Simulation summary

Cu₂O (space group Cmce)
functional: r2SCAN+U
volume: 12.6 Å³ per atom
measured: Cu2O (Pn-3m): volume 12.97 Å³/atom (diffraction)

Ti2Pt15Sn3 (space group R-3m)
functional: r2SCAN
volume: 15.8 Å³ per atom

Li₃TaZn₂As₄ (space group I4̄2m)
functional: HSEsol
volume: 19.8 Å³ per atom

Be₂ZrO₄ (space group Pba2)
functional: r2SCAN
volume: 8.7 Å³ per atom

Mg₃Al₈Si₃P₁₄ (space group P1)
functional: PBEsol
volume: 20.6 Å³ per atom

Cs28HgZn7P14 (space group R3)
functional: HSE06
volume: 44.8 Å³ per atom

Ca₄Tb₂Pb₂CO (space group P4/mmm)
functional: r2SCAN
volume: 23.4 Å³ per atom

LiB₂C₂ (space group Pnnm)
functional: r2SCAN
volume: 9.0 Å³ per atom

TlGa₃Al₄I₁₆ (space group P2)
functional: HSEsol
volume: 39.3 Å³ per atom

Zr2Zn (space group I4/mmm)
functional: r2SCAN
volume: 20.4 Å³ per atom

Mg₂InN (space group P6₃/mmc)
functional: r2SCAN
volume: 17.0 Å³ per atom

Rb3Li4Mg4H5F10 (space group Amm2)
functional: r2SCAN+rVV10
volume: 11.4 Å³ per atom

SrIn₂O₄ (space group Fd3̄m)
functional: HSE06
volume: 15.1 Å³ per atom
measured: SrIn2O4 (Pnma): volume 13.10 Å³/atom (diffraction)

Rb₂Zn₂Sb₂I (space group I4/mmm)
functional: r2SCAN
volume: 32.7 Å³ per atom

Mn₂Fe₃Pd₃ (space group P4̄m2)
functional: r2SCAN
volume: 14.0 Å³ per atom

Fe₂Co (space group C2/m)
functional: r2SCAN
volume: 11.5 Å³ per atom

NaMg₅CdInO₈ (space group P1)
functional: r2SCAN
volume: 10.4 Å³ per atom

CuBe₂GaTe₄ (space group I4̄2m)
functional: r2SCAN
volume: 24.9 Å³ per atom

ThHfN₂ (space group R3̄m)
functional: PBEsol
volume: 13.7 Å³ per atom

Y₂AgInTe₄ (space group R3m)
functional: r2SCAN+rVV10
volume: 32.4 Å³ per atom

ordered GeTe₀.₂₅Se₀.₇₅ (space group R3m)
functional: r2SCAN+rVV10
volume: 24.4 Å³ per atom

Mg3Sc4O8 (space group R-3m)
functional: r2SCAN
volume: 10.9 Å³ per atom

TiMoRe2 (space group Fm-3m)
functional: r2SCAN
volume: 15.1 Å³ per atom

Cu₇B₆Se₆ (space group P1̄)
functional: r2SCAN
volume: 15.0 Å³ per atom

ZrSnO₄ (space group Cmmm)
functional: HSE06
volume: 12.4 Å³ per atom

CH₂ClF (space group P2₁)
functional: rev-vdW-DF2
volume: 13.4 Å³ per atom
measured: volume 13.39 Å³/atom (30 K, diffraction)

Ag₇TlSe (space group P4/nmm)
functional: r2SCAN+rVV10
volume: 19.5 Å³ per atom

K₂ThCl₆ (space group C2/c)
functional: r2SCAN+rVV10
volume: 27.1 Å³ per atom

Ag2Mg5Cd3I18 (space group P321)
functional: r2SCAN+rVV10
volume: 33.9 Å³ per atom

TlSbTe₂ (space group R3̄m)
functional: r2SCAN
volume: 34.2 Å³ per atom
measured: volume 32.93 Å³/atom (diffraction)

K₂GaAlSe₄ (space group C2/c)
functional: r2SCAN
volume: 28.5 Å³ per atom

C14 TaMn₂
functional: r2SCAN+rVV10
volume: 14.0 Å³ per atom
measured: volume 13.26 Å³/atom (diffraction)